Zn2SnSiN4 (space group Pc), Al substituting for Zn (site 1 of 2), 12.5% Al | DFT (r2SCAN) | lattice constant a: 5.267 angstrom | unit cell dimension b: 5.547 angstrom | cell parameter along the c axis: 8.344 angstrom | mean dopant-site bond length (CN = 4): 1.912 angstrom | relative variation of the volume per atom: 0.183 %
rhombohedral perovskite BiAlO$_{3}$, Al-site Sn, doped with 25% tin | DFT-PBEsol | lattice constant a: 5.477 angstrom | cell parameter along the c axis: 13.46 angstrom | mean dopant-site bond length (CN = 6): 2.054 angstrom | relative variation of the volume per atom: 6.004 %
In4Ga2As5Sb (space group P3m1) | DFT-PBE | lattice constant a: 4.325 angstrom | cell parameter along the c axis: 21.19 angstrom
WTi$_{3}$Si$_{4}$ (space group Pmm2), Ti-site Sc (site 1 of 3), 1/12 substitution | DFT (r2SCAN) | lattice constant a: 3.031 angstrom | unit cell dimension b: 8.143 angstrom | cell parameter along the c axis: 4.846 angstrom | mean dopant-site bond length (CN = 12): 2.838 angstrom | relative variation of the volume per atom: 1.286 %
PdSe$_{2}$ (space group Pa$\bar{3}$) | DFT-PBE | lattice constant a: 6.270 angstrom
TaNb$_{3}$C$_{2}$N$_{2}$ (space group Pm), C-site B (next to 4 Nb and 2 Ta), doped with 12.5% boron | DFT-PBEsol | lattice constant a: 5.175 angstrom | unit cell dimension b: 2.985 angstrom | cell parameter along the c axis: 5.707 angstrom | mean dopant-site bond length (CN = 6): 2.260 angstrom | relative variation of the volume per atom: 0.681 %
MoRu$_{5}$ (space group P$\bar{6}$m2), Ru-site Co (site 3 of 3), doped with 5% cobalt | DFT (LDA) | lattice constant a: 2.684 angstrom | cell parameter along the c axis: 12.78 angstrom | mean dopant-site bond length (CN = 12): 2.623 angstrom | relative variation of the volume per atom: -0.887 %
CdHgTe2 (space group R3m), Al substituting for Hg, 1 in 7 | DFT-PBE | lattice constant a: 4.689 angstrom | cell parameter along the c axis: 22.93 angstrom | mean dopant-site bond length (CN = 4): 2.686 angstrom | relative variation of the volume per atom: -0.596 %
MgScB$_{4}$ (space group Pmmm) | DFT-PBEsol | lattice constant a: 3.108 angstrom | unit cell dimension b: 3.500 angstrom | cell parameter along the c axis: 5.318 angstrom
AlCl₃ (space group C2/m), ε_biaxial = -1.5%, strain plane (001) | PBE+D3(BJ) | lattice constant a: 5.846 angstrom | unit cell dimension b: 10.12 angstrom | cell parameter along the c axis: 6.192 angstrom; vs measured: AlCl3 (C2/m): a = 5.914, b = 10.234, c = 6.148 Å (diffraction structure refinement, on the paper's own axes)
Au (space group I4/mmm), substitutional Zn dopant, doped at 1 in 27, biaxially strained by +1.6% in the (001) plane | DFT-PBEsol | lattice constant a: 2.931 angstrom | cell parameter along the c axis: 3.922 angstrom | mean dopant-site bond length (CN = 12): 2.848 angstrom | relative variation of the volume per atom: -0.973 %
CaCdC$_{2}$O$_{6}$ (space group R$\bar{3}$) | DFT-PBEsol | lattice constant a: 4.986 angstrom | cell parameter along the c axis: 16.49 angstrom
Hg3S2Te (space group P3m1) | DFT-PBEsol | lattice constant a: 4.304 angstrom | cell parameter along the c axis: 10.62 angstrom
Mo$_{6}$GaAl (space group Pm$\bar{3}$) | DFT-PBEsol | lattice constant a: 4.913 angstrom
RhSi (space group P2$_{1}$/c) | DFT-PBE | lattice constant a: 4.623 angstrom | unit cell dimension b: 4.607 angstrom | cell parameter along the c axis: 5.636 angstrom | ρ: 8.003 g/cm3 | average nearest-neighbor distance: 2.426 angstrom | lattice parameter β (conventional cell): 115.1 deg; vs measured: a = 4.588, b = 4.568, c = 5.535 Å (on the paper's own axes); RhSi (B20, P213): density 8.5 g/cm³ (X-ray density)
GaAl3N4 (space group Cm), under +2.4% of biaxial strain in the (001) plane ({10-11} on the underlying hexagonal axes) | DFT-PBEsol | lattice constant a: 11.39 angstrom | unit cell dimension b: 3.205 angstrom | cell parameter along the c axis: 5.379 angstrom
Sr$_{2}$AlTaO$_{6}$ (space group C2/m), Al-site Pb, 1/4 substitution | DFT-PBEsol | lattice constant a: 9.729 angstrom | unit cell dimension b: 5.593 angstrom | cell parameter along the c axis: 5.633 angstrom | mean dopant-site bond length (CN = 6): 2.183 angstrom | relative variation of the volume per atom: 5.718 %
Cs$_{2}$KCrF$_{6}$ (space group Fm$\bar{3}$m) | DFT-PBEsol | lattice constant a: 8.942 angstrom | ρ: 4.375 g/cm3 | average nearest-neighbor distance: 2.234 angstrom | mean separation ⟨d⟩ between cesium and its 12 closest neighbors: 3.177 angstrom; vs measured: a = 9.004 Å (diffraction)
HfSSe (space group P3m1), S-site N, 1/9 substitution | PBE+D3(BJ) | lattice constant a: 3.624 angstrom | cell parameter along the c axis: 5.935 angstrom | mean dopant-site bond length (CN = 3): 2.044 angstrom | relative variation of the volume per atom: -1.671 %
MgZnO2 (space group Cm), La substituting for Mg, under -2% of biaxial strain in the (10-10) plane ({211} on the underlying cubic axes), 11.1% La | DFT-PBE | lattice constant a: 5.965 angstrom | unit cell dimension b: 3.205 angstrom | cell parameter along the c axis: 5.640 angstrom | mean dopant-site bond length (CN = 4): 2.261 angstrom | relative variation of the volume per atom: 3.255 %
ZrO$_{2}$, (101)-oriented film, approximately 15 Å thick | DFT-PBEsol | lattice constant a: 3.584 angstrom | unit cell dimension b: 6.297 angstrom | average nearest-neighbor distance: 2.070 angstrom | thickness excluding van der Waals radii: 13.39 angstrom
GeBi2Te4 (space group R3m) | rVV10 | lattice constant a: 4.422 angstrom | cell parameter along the c axis: 42.33 angstrom | ρ: 6.957 g/cm3 | average nearest-neighbor distance: 3.076 angstrom | average interlayer spacing: 14.11 angstrom; vs measured: GeBi2Te4 (trigonal, R-3m): density 7.512 g/cm³ (calculated from X-ray cell)
In$_{2}$Al$_{2}$AsSb$_{3}$ (space group Pm), Al-site Ga (site 1 of 4), 1/8 substitution | DFT-PBE | lattice constant a: 8.986 angstrom | unit cell dimension b: 4.456 angstrom | cell parameter along the c axis: 12.55 angstrom | mean dopant-site bond length (CN = 4): 2.655 angstrom | relative variation of the volume per atom: 0.078 %
AuIn$_{2}$Sn$_{2}$ (space group C2/m) | DFT-PBE | lattice constant a: 11.97 angstrom | unit cell dimension b: 3.367 angstrom | cell parameter along the c axis: 8.615 angstrom | ρ: 8.588 g/cm3 | average nearest-neighbor distance: 3.003 angstrom | lattice parameter β (conventional cell): 132.3 deg